BaCO3 (Pmmn) by DFT (PBE) => magnetic moment 0.00 μB/atom
Fe₂Cs₄O₃Te₂ (P3̄m1, trigonal) by r2SCAN+rVV10 => E_form -1.44 eV/atom
CoFeB (P4/mbm, tetragonal) by DFT (PBE) => ρ 7.85 g/cm^3, energy relative to competing phases 22 meV/atom, E_coh per atom 5.67 eV/atom, DOS at the Fermi level 0.97 per eV per atom
AlNaTe₂ (Pna2₁, orthorhombic) by hybrid DFT (HSE06) => theoretical smallest direct band-gap energy E_g,dir 3.21 eV, ρ 3.66 g/cm^3
C15 HfW2 (Fd-3m) by DFT (PBE) => V/N 18.4 Å³/atom [expt.: volume = 18.16 Å³/atom (diffraction)]
Mn2FeBe3 (R-3m) by DFT (r2SCAN) => ρ 5.30 g/cm^3, E_coh per atom 3.88 eV/atom, DOS at the Fermi level 0.42 per eV per atom
FeSi₂O₆H (C2, monoclinic) by r2SCAN+U => V/N 11.5 Å³/atom
Al₃BO₆ (P2₁, monoclinic) by hybrid DFT (HSE06) => E_form -2.97 eV/atom
Ni₁₆Lu₆Si₇ (Fm3̄m, cubic) by DFT (r2SCAN) => V/N 13.2 Å³/atom
FeBiBa₂O₆ (R3̄m, rhombohedral) by r2SCAN+U => ρ 7.41 g/cm^3, energy relative to competing phases 24 meV/atom, DOS at the Fermi level 0.03 per eV per atom
PbTaBF₁₀ (P1, triclinic) by hybrid DFT (HSE06) => theoretical VBM–CBM gap 7.27 eV
Pb₄PdCs₄ (P4₂/n, tetragonal) by DFT (r2SCAN) => E_form -0.35 eV/atom
Ir₅Ta₄P₅ (I4̄, tetragonal) by DFT (r2SCAN) => ρ 12.23 g/cm^3, energy relative to competing phases 282 meV/atom, E_coh per atom 6.62 eV/atom
Cr₂ScK₄F₁₂ (Fdd2, orthorhombic) by a study of an altermagnet's splitting in HSE06 (with r2SCAN's k-mesh correction) (remark: from a coarse k-mesh) => average altermagnetic spin splitting (HSE06) 0.100 eV
Sm₂BaTe₄ (Pnma, orthorhombic) by r2SCAN+rVV10 => modulus of elasticity in shear 20 GPa, E-modulus 52 GPa
MoNb₂K₂O₉ (Pm, monoclinic) by DFT (r2SCAN) => ρ 4.58 g/cm^3, E_coh per atom 5.82 eV/atom
titanium nickelide (P31m, trigonal) by DFT (r2SCAN) => theoretical VBM–CBM gap 0.00 eV [expt.: TiNi (austenite, Pm-3m): band gap = 0 eV (metallic, no gap)]
Au₂AgSI (P2₁, monoclinic) by r2SCAN+rVV10 => V/N 25.4 Å³/atom
thallium thiogallate (I4/mcm, tetragonal) by r2SCAN+rVV10 => E_form -0.74 eV/atom
SmNaO₂ (Cccm, orthorhombic) by hybrid DFT (HSE06) (remark: 4f levels left out) => theoretical smallest direct band-gap energy E_g,dir 5.41 eV
Sn₂Cu₂Mg₂Ba (R3̄m, rhombohedral) by DFT (r2SCAN) => E_form -0.35 eV/atom
NiCs₂I₄ (I4/mmm, tetragonal) by r2SCAN+rVV10 => energy relative to competing phases 43 meV/atom
lanthanum digermanide (P3̄m1, trigonal) by DFT (PBE) => E_form -0.65 eV/atom
potassium germanium tribromide (Cmc2₁, orthorhombic) by r2SCAN+rVV10 => V/N 30.1 Å³/atom